At the GFN1-xTB (tight binding) level, rhombohedral Ge3Si2 in R3m shows a lowest zone-center optical phonon frequency (negative if imaginary) of 43.83 cm⁻¹.
At the PET-OMAD-S+D3(BJ) (machine-learned potential) level, orthorhombic ZrTiN2I2 in Pmm2 shows a ΔEf of -1.5 eV per atom.
At the r2SCAN meta-GGA level, orthorhombic LiZrNbAg in Pmm2 shows a near-Fermi-level density of states (DOS, window half-width ≈ 0.2 eV) of 0.854 states/eV per atom.
According to GGA-PBE, IrRh in P4/mmm (-0.75% biaxial strain in the (001) plane) has a near-Fermi-level density of states (DOS, window half-width ≈ 0.2 eV) of 1.162 states/eV per atom, a mean magnitude of the group velocity on the Fermi surface of 5.917 10⁵ m/s, a strain energy per atom of 2.891 meV/atom and an average in-plane stress (tensile positive) of -4.263 GPa.
According to LDA (VWN), rhombohedral perovskite lanthanum cobaltite has a near-Fermi-level density of states (DOS, window half-width ≈ 0.2 eV) of 0.805 states/eV per atom, a spin polarisation of the electronic states near the Fermi level of -70.94 % and a largest atomic spin magnetic moment of 1.185 μB.
At the PET-OMAD-S (machine-learned potential) level, Pt6BiSb in I4mm shows an average volume per atom of 17 Å^3/atom.
Experimentally, GeTe (R3m) has a hole mass of 0.3 m_e (2e+20 carriers per cm³, density-of-states). According to GGA-PBEsol, rhombohedral germanium telluride ((0001) in-plane biaxial strain of -0.75%) has a harmonic mean of the directional hole effective masses of 0.125 m₀, a strain energy per atom of 1.012 meV/atom and an average in-plane stress (tensile positive) of -0.773 GPa.
At the PBE+D3(BJ) level, CuAu-I GaAlAs2 (ε_[001] = +1%, uniaxial) shows an average volume per atom of 23 Å^3/atom.
At the MACE-MPA-0 (machine-learned potential) level, rhombohedral Pb3HgSe4 in R-3m shows an average volume per atom of 29 Å^3/atom.
At the GGA-PBE level, monoclinic MnFeAs2O6 in Cm ((001) in-plane biaxial strain of +1%) shows a magnetic moment per atom of 0.8 μB/atom.
At the GGA-PBEsol level, trigonal Si3Ge5 in P3m1 shows a calculated bandgap of 0.2 eV.
According to r2SCAN meta-GGA, monoclinic Al2AsN in Cm ((010) in-plane biaxial strain of -0.5%) has a longest N bond length in the first coordination shell of 2.052 angstrom and an out-of-plane strain normal to (010) of 0.330 %.
At the r2SCAN meta-GGA level, orthorhombic Ta2NbWMo2 in Cmm2 ((100) in-plane biaxial strain of +1%) shows a lattice constant a of 3.194 angstrom, a cell length b of 4.669 angstrom, a cell parameter along the c axis of 13.61 angstrom, a ρ_calc of 13.60 g/cc, a mean nearest-neighbour (NN) spacing of 2.768 angstrom and a distance from niobium to the closest atom in its first coordination shell of 2.776 angstrom.
According to GGA-PBE, orthorhombic Cd2ZnF6 in Immm (P = 3 GPa) (remark: doubtful) has a harmonic mean of the directional hole effective masses of 3.217 m₀.
According to GGA-PBE, tetragonal BaSr2Nb3O9 in P4/mmm (remark: doubtful) has a near-Fermi-level density of states (DOS, window half-width ≈ 0.4 eV) of 0.238 states/eV per atom.
According to SevenNet-l3i5 (machine-learned potential), BaAl2TiO6 in P4/mmm has a lowest zone-center optical phonon frequency (negative if imaginary) of -377.0 cm⁻¹.
According to DFT-LDA, rhombohedral Tl2ClI in R-3m has a ΔEf of -0.9 eV per atom.
At the SevenNet-0 (machine-learned potential) level, tetragonal Ba2AgInO4 in P4/mmm shows an average volume per atom of 20 Å^3/atom.
According to GGA-PBEsol, monoclinic Hf2ZrTiN4 in P2/m has a distance from zirconium to the closest atom in its first coordination shell of 2.249 angstrom and a longest Zr bond length in the first coordination shell of 2.250 angstrom.
According to PBE+D3(BJ), trigonal MoReS3Se in P3m1 has a ΔEf of -0.6 eV per atom.
As measured, unstrained Cu3TeS3Cl (R3m) has a highest zone-centre phonon of 359 cm⁻¹ (powder, Raman). According to GGA-PBE, rhombohedral Cu3TeS3Cl in R3m ((10-10) in-plane biaxial strain of -2.4%) (remark: without LO-TO splitting) has a highest optical phonon frequency at Γ of 339 cm⁻¹.
At the GGA-PBEsol level, orthorhombic FeBiI in Pmn2_1 shows a longest Bi bond length in the first coordination shell of 2.663 angstrom.
At the GGA-PBEsol level, trigonal InGa3Al2N6 in P3m1 ((0001) in-plane biaxial strain of -1.5%) shows a harmonic mean of the directional hole effective masses of 0.691 m₀, a strain energy per atom of 6.708 meV/atom and an average in-plane stress (tensile positive) of -6.104 GPa.
At the GGA-PBEsol level, KNaCl2 in P-3m1 (+0.75% biaxial strain in the (0001) plane) shows a harmonic mean of the directional hole effective masses of 1.506 m₀.